Formula	Space group	Case	Functional	Remark	Computed VBM–CBM gap [eV]	measured
Fe3Ni2	C2/m	-	HSE06	-	0.0	-
CsK4CuO2Se	P4/mmm	under uniaxial strain of +1.5% in the [001] direction	HSE06	-	2.5	-
Cs2AuGaH6	Cm	-	HSE06	doubtful: it relaxed to a cell whose proportions differ from the given one's by over 8%	4.8	-
In2Ga2P3Bi	R3m	-	HSE12s	-	0.0	-
CuAlS2 (copper aluminum disulfide)	P63/mmc	-	PBE0	-	3.2	CuAlS2 (I-42d): band gap = 3.45 eV
RuAl2	I4/mmm	-	r2SCAN-L	-	0.0	RuAl2 (Fddd): band gap = 0.3 eV (polycrystal, 95% dense, Arrhenius fit of resistivity above 500 K)
La2ScSnN	P4/mmm	-	HSE06	-	0.0	-
W	Pm-3n	+1.2% biaxial strain in the (110) plane	rMS-RPBEl	-	0.0	unstrained W (β, Pm-3n): band gap = 0 eV (a metal, no gap)
Ru2O3 (ruthenium(III) oxide)	C2/c	-	HSE06	-	0.0	-
Mg2CdZnS4	Amm2	-	HSE06	-	3.3	-
CuHg2InSe4	I-4	-	HSE06	-	0.3	-
HfPtSi	F-43m	under uniaxial strain of -2% in the [001] direction	HSE06	-	1.7	-